Simulation summary

Ti2P in P31m, trigonal, sulfur at the phosphorus position (site 2 of 2), 1 in 9 by PBEsol -> a-axis lattice constant 6.552 Å, unit-cell edge length c 3.455 Å, average distance from the dopant site to its 9 nearest neighbors 2.583 Å, change in cell volume per atom -0.367 %
MgSiO3 in C2/m, monoclinic by rigid-ion Morse (force field) (remark: without LO-TO splitting) -> highest optical phonon frequency at Γ 983 cm⁻¹ [observed: MgSiO3 (R-3): highest zone-centre phonon 802 cm⁻¹ (powder, 293 K, Raman spectroscopy)]
InAlO3 in C2/m by r2SCAN (remark: doubtful: it includes the strain energy of another functional's geometry) -> formation energy from the elements -2.59 eV per atom
Li2MgMn3O8 in R-3m, neutral Mn-on-Li antisite, 28-atom cell, from the pure elements by optB88-vdW (remark: doubtful: it includes the strain energy of another functional's geometry) -> defect formation energy 1.38 eV
ordered Sn0.5Ge0.5O2 in Cmmm, orthorhombic, neutral tin vacancy defect, 24-atom cell by PBEsol -> average displacement of first-nearest-neighbor atoms away from the defect site 0.040 Å, maximum host-atom displacement 0.149 Å
orthorhombic GeSe, atomically thin sheet, 4 layers by LDA -> E_vac − E_CBM 3.99 eV [observed: GeSe (Pnma): electron affinity 4.27 eV (ionisation energy less the band gap)]
Al2Li2SiGe3O12 in P1, triclinic by rigid-ion Morse (force field) -> incompressibility 113 GPa
AlGaO3(0001) surface in R-3, rhombohedral, 8.9 Å film by PBEsol -> E_vac − E_CBM 3.06 eV